Computed values

Rb3YF6 (Fm-3m) by r²SCAN => formation energy -3.50 eV per atom
Co2 Cs2 O5 (No. 215) by r2SCAN+U => calculated least direct gap 1.30 eV
germanium arsenide (GeAs) (No. 160) by r2SCAN+D4 => volume 24.3 Å³ per atom
B1 Ni1 Rh2 Sc1 (No. 51) by r²SCAN => formation energy -0.74 eV per atom
CaBe2Ge2-type YIr2Si2 by r2SCAN+rVV10 => formation energy -1.14 eV per atom
Ga1 H1 Si1 Sr1 (No. 156) by HSE06 => calculated least direct gap 1.73 eV
In3 Lu1 (No. 221) by r²SCAN => density 9.09 g/cm³, cohesive energy 3.30 eV/atom, states at Fermi level 0.48 per eV per atom
Co1 H1 Mn1 O4 (No. 6) by r²SCAN => shear modulus 144 GPa, Young's modulus 349 GPa
hocartite (Ag2FeSnS4) by r²SCAN => calculated band gap 0.68 eV
lithium monoboride (LiB) (No. 194) by r²SCAN => density 1.36 g/cm³, energy above competing phases 31 meV/atom, cohesive energy 4.09 eV/atom, states at Fermi level 0.17 per eV per atom
Cr1 F6 Sc1 (No. 14) by r2SCAN+U => volume 13.8 Å³ per atom
Ag1 K1 Np1 S3 (No. 63) by r²SCAN => magnetic moment 0.50 μB per atom
Cd1 Pt1 Sm4 (No. 216) by r²SCAN => volume 28.1 Å³ per atom
KF (Fm-3m) by r2SCAN0 => volume 18.6 Å³ per atom; vs observed: volume = 19.11 Å³/atom (diffraction)
In2 Na1 Rh1 (No. 63) by r²SCAN => density 6.87 g/cm³, energy above competing phases 70 meV/atom, states at Fermi level 0.37 per eV per atom
CsNaCoI4 (Pnma) by r2SCAN+rVV10 => volume 42.4 Å³ per atom